Within MACE-MPA-0 (machine-learned potential), AuMnSb (P4/nmm) (remark: without LO-TO splitting) is found to have an ω_max(Γ) of 144 cm^-1.
Within PET-OMat-S (machine-learned potential), Cu2SiPAs (P4mm, No. 99) is found to have a frequency of the lowest Γ-point optical mode (negative values denote imaginary frequencies) of -33.05 cm^-1.
YSc2GaN4 (C2/m, No. 12) was studied in PET-MAD-S 1.6 (machine-learned potential), where its K0 equals 186 GPa.
Within PBE, Cd5HgTe6 (C2/m) (at 4 GPa) is found to have a length of lattice vector a of 22.04 Å, a b lattice parameter of 4.209 Å, a lattice constant c of 7.388 Å, a crystallographic density Dx of 7.798 g/cc, an average nearest-neighbor distance of 2.893 Å and a shortest Te–X distance (X in the first shell) of 2.784 Å.
Ba3SrNb2O9 (P63/mmc, No. 194) was studied in PBE, where its mean atomic volume equals 17 Å^3/atom. In the lab, it shows a volume of 16.33 Å³/atom (diffraction).
RuCo2NiSi8 (Cmmm) (-2% biaxial strain in the (001) plane) was studied in LDA, where its electronic DOS in a window of about ±0.4 eV centered on the Fermi energy equals 0.322 states/eV per atom.
Within r2SCAN, Be2Si (Fm-3m) (+0.5% biaxial strain in the (001) plane) is found to have a mean atomic volume of 12 Å^3/atom.
Within LDA, scacchite (MnCl2) (R-3m) (remark: not the ground state) is found to have a calculated band gap Eg of 1.2 eV.
Within AM05, TlBiS2 (P63/mmc) (remark: doubtful: it includes the strain energy of another functional's geometry) is found to have a formation energy per atom of -0.4 eV/atom.
BaC2 (P6/mmm) was studied in PBE+D3, where its calculated band gap Eg equals 0.0 eV.
Within GW (G0W0 from PBE), ordered In0.5Al0.5N (P3m1, No. 156) (in the unit cell of InGaN2) is found to have a calculated band gap Eg of 1.2 eV. As measured, In0.5Al0.5N (alloy, wurtzite, P63mc) has an optical gap of 2.56 eV (film, sputtered on sapphire, degenerate n-type 10^20-10^21 cm-3, Burstein-Moss shifted).
Within LDA, 1T-HfSe2 (P-3m1, No. 164) is found to have a K0 of 40 GPa.
Within PET-OMat-S (machine-learned potential), Ce2GaSb4As (I4mm, No. 107) (-3.6% (001) biaxial strain) is found to have a mean atomic volume of 24 Å^3/atom.
Within HSE06@PBE, MgZnO2 (P3m1) (+1.6% uniaxial strain along [0001], other dimensions held) is found to have a calculated band gap Eg of 3.2 eV. In experiments on Mg0.5Zn0.5O (alloy), the band gap is 4.5 eV (film, metastable solid solution).
CaGa2SnO6 (R-3, No. 148) (pressurized to 3 GPa) was studied in PBEsol, where its mean atomic volume equals 13 Å^3/atom.
YInGa2O6 (Cm) (-1.2% uniaxial strain along [100]) was studied in PET-OMAD-S (machine-learned potential), where its mean atomic volume equals 12 Å^3/atom.